Simulation summary

Calculations on YB3O6 (yttrium metaborate) in P-1, no. 2 with r2SCAN+rVV10 yield a D_calc of 3.61 g cm⁻³ and a cohesive energy of the solid of 6.98 eV/atom. Calculations on BiS2 (bismuth disulfide) in C2/m, no. 12 with HSE yield a theoretical minimum vertical gap between the valence and conduction bands of 1.91 eV and a bandgap calculated with spin–orbit coupling (SOC) of 1.23 eV. Experimentally, it has a band gap of 1.1 eV (monoclinic high-pressure phase, powder, UV-Vis-NIR spectroscopy). With r²SCAN, we obtain for SnW13V3As in Amm2, no. 38 a theoretical band gap of 0.00 eV. Calculations on Ir3Os7La10Si10 in P2_1, no. 4 with r²SCAN yield an atomic volume of 21.6 Å³ per atom. With r²SCAN, we obtain for pyrochlore In2Pt2O7 a D_calc of 9.74 g cm⁻³, an energy above the convex hull of competing phases of -113 meV atom⁻¹ and a cohesive energy of the solid of 4.57 eV/atom. With HSE, we obtain for Tl2InGaTe4 in I-42m a theoretical minimum vertical gap between the valence and conduction bands of 1.02 eV and a bandgap calculated with spin–orbit coupling (SOC) of 0.81 eV. In the lab, Tl2InGaTe4 (alloy, I4/mcm) shows a band gap of 0.88 eV (photocurrent spectrum). Calculations on InFePt2 in P4/mmm, no. 123 with r²SCAN yield an atomic volume of 15.9 Å³ per atom. With r²SCAN, we obtain for WBeN2 in R3m, no. 160 a shear modulus of elasticity of 196 GPa and a modulus of elasticity in tension of 485 GPa. With r²SCAN, we obtain for K3S2H3Se in P-1, no. 2 an EST (hole) of 0.50 eV and a self-trapped hole level depth of 2.16 eV. Calculations on V3TaZn2O12 in P1, no. 1 with r²SCAN yield a ΔEf of -2.42 eV/atom. Calculations on Li4TiO4 (lithium orthotitanate) in Cmcm, no. 63 with r2SCAN+rVV10 yield a ΔEf of -2.61 eV/atom. Calculations on K3SrCaY3Mn4O16 in Cm with r²SCAN yield a D_calc of 4.71 g cm⁻³, an energy above the convex hull of competing phases of 37 meV atom⁻¹ and a cohesive energy of the solid of 5.44 eV/atom. With r²SCAN, we obtain for Ba7I2F12 in P-6 an EST (hole) of 0.62 eV, a self-trapped hole level depth of 1.72 eV and an energy barrier for small-polaron hopping of holes of 0.07 eV. With r²SCAN, we obtain for Al2Yb3Si3O12 in Ia-3d, no. 230 a D_calc of 6.68 g cm⁻³, an energy above the convex hull of competing phases of 7 meV atom⁻¹ and a cohesive energy of the solid of 6.30 eV/atom. Calculations on Li7Ag2As3 in Cc with r²SCAN yield a bulk modulus B0 of 51 GPa. Calculations on PtMg3 in P6_3/mmc, no. 194 with r²SCAN yield an atomic volume of 18.9 Å³ per atom. In the lab, it shows a volume of 18.87 Å³/atom (diffraction).